DFT results

AgMn2AsTe4 (space group I-42m) by r2SCAN (remark: not the ground state) => formation enthalpy -0.23 eV atom⁻¹
Ti6Ga2O (space group Fm-3m) by MACE-MPA-0 (machine-learned potential) => formation enthalpy -0.91 eV atom⁻¹
Li2RuSnO6 (space group Pnn2) by vdW-DF (remark: doubtful: it includes the strain energy of another functional's geometry) => formation enthalpy -1.52 eV atom⁻¹
TaNbO5 (space group Cm) by MACE-MPA-0 (machine-learned potential) => formation enthalpy -2.79 eV atom⁻¹
Co4Cu (space group R-3m) by LDA (remark: doubtful: it includes the strain energy of another functional's geometry) => formation enthalpy 0.07 eV atom⁻¹
TaNbCo2P2 (space group Pmn2_1) by PBEsol => formation enthalpy -0.98 eV atom⁻¹
Si4As3NO2 (space group P1) by LDA => formation enthalpy -0.98 eV atom⁻¹
calcium metagermanate (space group C2/c) by SevenNet-0 (machine-learned potential) => formation enthalpy -2.37 eV atom⁻¹; vs measured: CaGeO3 (P-1): formation enthalpy -1280 kJ/mol (298 K, thermochemical tables)
FeCo3Ge (space group Cmcm) by LDA (remark: doubtful: it includes the strain energy of another functional's geometry) => formation enthalpy -0.10 eV atom⁻¹
ScLuS3 (space group Pnma) by r2SCAN => formation enthalpy -2.14 eV atom⁻¹
MoPAs (space group C2/m) by PET-OMat-S (machine-learned potential) => formation enthalpy -0.38 eV atom⁻¹
Cr2Hf2C3 (space group C2/m) by PET-OMat-S (machine-learned potential) => formation enthalpy -0.61 eV atom⁻¹
Ba3MgZn5Sb6 (space group P31m) by HSE06 (remark: doubtful: it includes the strain energy of another functional's geometry) => formation enthalpy -0.68 eV atom⁻¹
Al2Si2SO5 (space group Cm) by PBEsol => formation enthalpy -2.38 eV atom⁻¹
RuOsTe4 (space group P2/m) by SG4 (remark: doubtful: it includes the strain energy of another functional's geometry) => formation enthalpy -0.24 eV atom⁻¹
strontium metasilicate (space group P-1) by r2SCAN => formation enthalpy -3.26 eV atom⁻¹; vs measured: SrSiO3 (C2/c): formation enthalpy -3.381 eV/atom (298 K)